Simulation summary

Crystal & Symmetry & System & lab value & Theory & Remark & Result \\
\hline
fluorite-type PtGa2 & Fm-3m & on the lattice of PtAl2 & - & LAK & - & density of states within about 0.2 eV of the Fermi level 0.344 states/eV per atom; mean Fermi velocity 11.56 10⁵ m/s \\
ordered Mg$_{0.5}$Hg$_{0.5}$S & P-4m2 & - & - & DFT (PBEsol) & - & bulk modulus 58 GPa \\
brucite-type CdH$_{2}$O$_{2}$ & - & - & - & HSE06@PBE & - & computed smallest direct gap 3.733 eV \\
LaCdGe (lanthanum cadmium germanide) & P6$_{3}$mc & - & - & PET-OMAD-S (machine-learned potential) & without LO-TO splitting & highest zone-center phonon 214 cm-1 \\
NaAgBr2 & P4/mmm & - & - & DFT (PBEsol) & - & longitudinal speed of sound in a polycrystal 3.213 km/s; transverse speed of sound in a polycrystal 1.551 km/s; elastic Debye temperature 180.1 K \\
vacancy-ordered double perovskite cesium chlorostannate & - & - & highest zone-centre phonon = 308 cm⁻¹ (vacancy-ordered double perovskite, powder, Raman spectroscopy) & DFT (PBEsol) & without LO-TO splitting & highest zone-center phonon 293 cm-1 \\
HfNbC$_{2}$ (hafnium niobium carbide) & P4/mmm & - & - & DFT (PBEsol) & - & bulk modulus 288 GPa \\
rock-salt RbCl & Fm-3m & at 0.5 GPa & RbCl (Fm-3m) at ambient pressure: volume = 35.60 Å³/atom (diffraction) & DFT (PBEsol) & - & volume 34.0 Å³/atom \\